Simulation summary

Compound  Space group  System  expt.  Functional  Remark  Result
tetragonal RuNb  -  [110] axis strained by +1%, remaining dimensions unchanged  -  DFT-PBEsol  without LO-TO splitting  top optical phonon 155 cm⁻¹
spinel CdY2S4  -  under 1.5 GPa pressure  -  DFT-PBEsol  -  hole mass (harmonic mean over directions) 0.480 m_e
trigonal Cs3Sb2Br9  P-3m1, No. 164  uniaxially strained by +2% along [1-100]  unstrained Cs3Sb2Br9 (P-3m1): volume = 37.80 Å³/atom (diffraction)  DFT-r2SCAN  -  volume 38.9 Å³ per atom
AlScO3  C2/m, No. 12  ε_biax = +3% in the (001) plane  -  DFT-PBEsol  doubtful  mean electron mass 1.55 electron masses
SnTiSr2O6  I4/m, No. 87  biaxially strained by +2.4% in the (001) plane, cell otherwise fixed  -  MACE-MPA-0 (machine-learned potential)  -  energy relative to the unstrained cell 14.83 meV/atom; mean in-plane stress, positive in tension 7.233 GPa
Li5In3O4  P2, No. 3  -  -  PBEsol+D3(BJ)  -  density of states within about 0.4 eV of the Fermi level 0.129 states/eV per atom
RuMnV2  P4/mmm, No. 123  -  -  DFT (LDA)  -  theoretical band gap 0.00 eV
GaN  -  sheet  -  DFT-PBE  -  electron affinity 3.18 eV
Zr3Ge3N8  C2, No. 5  ε_biax = +1% in the (100) plane  -  DFT-r2SCAN  -  lattice constant a 9.618 Å; lattice constant b 7.632 Å; lattice constant c 6.860 Å; density 5.571 g/cm³; mean distance to the nearest neighbour 1.894 Å; shortest distance from Zr to its first shell of neighbours 2.019 Å
wurtzite GaAs  -  [11-20]–[1-100] shear strain: +6.75%  unstrained GaAs (F-43m): band gap = 1.43 eV (bulk)  DFT-r2SCAN  -  theoretical smallest direct gap 0.668 eV
cubic perovskite HgCsF3  -  ε_biax = +2% in the (001) plane  -  DFT-PBEsol  -  theoretical band gap 0.62 eV
ordered Cd0.5Mg0.5S0.5Se0.5  P3m1, No. 156  ε_biax = +0.75% in the (0001) plane  -  revTPSS  -  volume 26.3 Å³ per atom